InCuS (space group R-3m) was studied in vdW-DF-cx (remark: doubtful: the k-mesh, or the interpolation on it, may be too coarse), where its density of states within about 0.4 eV of the Fermi energy equals 0.360 states/eV per atom.
SiGe (space group P-6m2) (+1.5% biaxial strain in (10-10), no Poisson relaxation) was studied in r2SCAN (remark: without LO-TO splitting), where its ω_max(Γ) equals 450 cm^-1. Experimentally, Si0.5Ge0.5 (diamond-type random alloy, Fd-3m) has a highest zone-centre phonon of 490 cm⁻¹ (film, 300 K, Raman scattering).
Within LDA, BaSrY2O5 (space group P-1) (P-1 configuration, 100% heteroatomic pairs) (remark: doubtful: it includes the strain energy of another functional's geometry) is found to have an E_form of -3.52 eV/atom.
Within WC, Ru4NiCu3Al8 (space group Amm2) (+1% biaxial strain in the (010) plane, other dimensions held) is found to have a density of states within about 0.4 eV of the Fermi energy of 0.354 states/eV per atom.
LiCdInSe3 (space group Cm) (+1% biaxial strain in the (010) plane) was studied in MACE-MPA-0 (machine-learned potential), where its strain energy per atom equals 1.014 meV atom⁻¹ and its direction-averaged in-plane stress σ_ip (positive for tension) equals 0.578 GPa.
NiAs-type TiTe (space group P63/mmc) was studied in HSE06, where its minimum optical phonon frequency ω_min at the Γ point (imaginary modes negative) equals 131.7 cm^-1.
CdAt2 (space group I-42d) was studied in r²SCAN+rVV10, where its m_e* equals 0.24 m_e.
Within PBEsol, HgSnAs2 (space group Cm) is found to have a crystal density of 6.838 g/cm^3 and a mean distance to the closest neighbouring atom of 2.615 Å.
Ti8Ir (space group I4/mmm) (P = 12 GPa) was studied in r2SCAN, where its unit cell dimension a equals 9.596 Å, its c-axis length equals 2.978 Å, its crystal density equals 6.965 g/cm^3, its mean distance to the closest neighbouring atom equals 2.669 Å, its shortest Ti–neighbor distance in the first coordination shell equals 2.651 Å and its distance from Ti to its farthest first-shell neighbor equals 3.247 Å.
Within r2SCAN, Mo4IrRhCu2 (space group P4/mmm) (-3% equibiaxial strain in (001)) is found to have a density of states within about 0.2 eV of the Fermi energy of 0.913 states/eV per atom, a strain energy per atom of 33.74 meV atom⁻¹ and a direction-averaged in-plane stress σ_ip (positive for tension) of -13.99 GPa.
Within PBEsol, MgGa2SnN4 (space group Pmm2) (-2.4% axial strain in the [010] direction) is found to have a volume of 12.5 Å^3/atom.
Within DSH, InSeF (space group C2/m) is found to have a theoretical smallest direct gap of 2.800 eV.
VO2 (space group Fmm2) (in the TaO2 lattice) was studied in r²SCAN+D3(BJ), where its total magnetic moment per atom equals 0.33 μB/atom.
CeCu2Si2 (space group I4/mmm) (P = 12 GPa) was studied in SCAN, where its density of states within about 0.2 eV of the Fermi energy equals 0.697 states/eV per atom.
CaLiSeF (space group P4/nmm) was studied in PBEsol, where its E_form equals -2.45 eV/atom.
Within HSE06, LiAlSiGeO6 (space group P2) (+0.5% equibiaxial strain in (010)) is found to have a volume of 13.9 Å^3/atom.
HfZrPt2Pd4 (space group P4/mmm) (+1.6% equibiaxial strain in (110)) was studied in MACE-MPA-0 (machine-learned potential), where its volume equals 16.6 Å^3/atom.
Within PBEsol, EuNi2In2 (space group C2/m) is found to have an average Eu-site bond length (6 nearest neighbors) of 2.997 Å.
RuAgPtNiAl4 (space group Pmmm) was studied in PET-OMat-S (machine-learned potential), where its minimum optical phonon frequency ω_min at the Γ point (imaginary modes negative) equals 79.83 cm^-1.
Within SevenNet-l3i5 (machine-learned potential), NiCu3Al (space group I4mm) (remark: doubtful: the cell is unstable against strain in DFT) is found to have a c11 of 112.5 GPa, a c12 of 139.9 GPa, a c13 of 127.2 GPa, a c33 of 186.9 GPa and a c44 of 66.31 GPa.
Within LDA+U+SOC, HoAs2O4Cl (space group P4/mmm) is found to have a total magnetic moment per atom of 0.48 μB/atom.
Within r2SCAN, H-type La2Si2O7 (+1.5% axial strain in the [010] direction) is found to have a low-frequency dielectric constant of 14.3.
LaAgZn2Si (space group Imm2) was studied in r2SCAN, where its density of states within about 0.2 eV of the Fermi energy equals 0.353 states/eV per atom.
Within r2SCAN, BeAg2SnTe4 (space group Fmm2) is found to have a unit cell dimension a of 8.615 Å, a lattice parameter b of 8.616 Å, a c-axis length of 13.07 Å, a crystal density of 5.843 g/cm^3 and a mean distance to the closest neighbouring atom of 2.598 Å.
TiCo2Al2 (space group R3m) (-1% axial strain in the [0001] direction) was studied in EAM (force field) (remark: doubtful: it relaxed to a cell whose proportions differ from the given one's by over 8%), where its volume equals 14.5 Å^3/atom.
BTe3O3F15 (space group P63/m) (-3% equibiaxial strain in (0001)) was studied in rVV10, where its m_e* equals 1.06 m_e.
Zr2Si5C7 (space group R3m) was studied in r2SCAN, where its crystal density equals 4.029 g/cm^3, its mean distance to the closest neighbouring atom equals 1.927 Å, its unit cell dimension a equals 3.206 Å, its c-axis length equals 56.54 Å and its average Zr-site bond length (4 nearest neighbors) equals 2.131 Å.
Within r2SCAN, Cu3AgZn2Si2Se8 (space group C2) is found to have a m_e* of 0.12 m_e.
Within PBEsol, TaPd2In (space group P4/mmm) is found to have a minimum optical phonon frequency ω_min at the Γ point (imaginary modes negative) of 78.12 cm^-1.
Within HSE06, cubic double perovskite ScPb2TaO6 is found to have a theoretical smallest direct gap of 3.668 eV and an orientationally averaged effective hole mass (harmonic average) of 0.464 m_e.
Within HSE06, VAu3 (space group Pm-3m) is found to have a K_0 of 130 GPa.
TiNi2Pd2Cu3 (space group P4mm) was studied in PET-OMat-S (machine-learned potential), where its c44 equals 99.88 GPa, its isotropic Poisson ratio (VRH) equals 0.323, its polycrystalline P-wave velocity equals 5.238 km s⁻¹, its transverse elastic wave velocity in the polycrystal equals 2.679 km s⁻¹ and its elastic Debye temperature θ_D equals 381.7 K.